| Compound | Space group | System | experiment | Functional | Result |
|---|---|---|---|---|---|
| SrAg6As2 | No. 123 | - | - | r2SCAN | lattice constant a 4.286 Å; lattice constant c 9.826 Å |
| LuScS2Br2 | - | nanosheet | - | r2SCAN | lattice constant a 3.852 Å; lattice constant b 5.182 Å; height between the outermost atoms 5.961 Å |
| LuBi2O4I | No. 123 | Yb_Lu center, 1 in 4 | - | r2SCAN | lattice constant a 3.870 Å; lattice constant c 10.07 Å; mean distance from the doped site to its 8 nearest neighbours 2.412 Å; change in volume per atom 3.405 % |
| Ru9Zn7Sb8 | No. 225 | Ge_Sb center (4-fold site), 1 in 8 | - | r2SCAN | lattice constant a 11.85 Å; mean distance from the doped site to its 4 nearest neighbours 2.538 Å; change in volume per atom -1.474 % |
| Ir2PtCuAl8 | P422 | - | - | r2SCAN | lattice constant a 5.954 Å; lattice constant c 5.261 Å |
| Fe5Si | No. 164 | - | - | PBEsol | lattice constant a 3.925 Å; lattice constant c 4.813 Å; density 7.945 g/cm³; mean distance to the nearest neighbour 2.402 Å; shortest distance between two atoms 2.401 Å |
| Nb2Co3Al | No. 194 | - | - | r2SCAN | lattice constant a 4.879 Å; lattice constant c 7.576 Å; density 8.285 g/cm³; mean distance to the nearest neighbour 2.481 Å; mean distance from Co to its 12 nearest neighbours 2.608 Å |
| Li2RhAl | No. 216 | - | a = 6.011 Å (diffraction) | r2SCAN | lattice constant a 5.957 Å; density 4.518 g/cm³; mean distance to the nearest neighbour 2.579 Å; mean distance from Al to its 8 nearest neighbours 2.579 Å |
| NbAu5 | P2/m | - | - | r2SCAN | lattice constant a 4.391 Å; lattice constant b 4.005 Å; lattice constant c 6.405 Å; density 16.91 g/cm³; mean distance to the nearest neighbour 2.808 Å; mean distance from Nb to its 12 nearest neighbours 2.910 Å |
| Pb5CdS6 | No. 12 | - | - | r2SCAN | lattice constant a 7.253 Å; lattice constant b 12.44 Å; lattice constant c 7.253 Å |
| Au4InSn2 | No. 55 | - | - | r2SCAN | lattice constant a 7.647 Å; lattice constant b 10.32 Å; lattice constant c 4.044 Å |
| TiAu2 | No. 139 | Sc_Au center, 1 in 18 | - | r2SCAN | lattice constant a 3.437 Å; lattice constant c 8.695 Å; mean distance from the doped site to its 10 nearest neighbours 2.870 Å; change in volume per atom 1.439 % |